Calculated properties

We ran DD-RSH-CAM on Cd₂AlIn₃O₈ (space group R-3m) and found that its calculated E_gap is 3.95 eV. We ran WC on lutetium polonide (space group P6₃/mmc) and found that its calculated E_gap is 0.00 eV. When 1T-niobium ditelluride is calculated with TASK, the calculated E_gap is 0.00 eV. In the lab, NbTe2 (C2/m) shows a band gap of 0 eV (a metal, no gap). When V₃MoC₄ (space group Imma) is calculated with HSE06, the calculated E_gap is 0.00 eV. We ran HSE06+D3 on NbOBr2 (space group C2) and found that its calculated E_gap is 1.89 eV. We ran LDA on BaRh₃Sn₂ (space group P6/mmm) (-3% biaxial strain in (11-20), no Poisson relaxation) and found that its calculated E_gap is 0.00 eV. We ran HISS on ZrCo₃Al₂ (space group P4/mmm) and found that its calculated E_gap is 0.00 eV. We ran HSE06+D3(BJ) on ZrSn₃TeS₇ (space group Pm) and found that its calculated E_gap is 0.00 eV.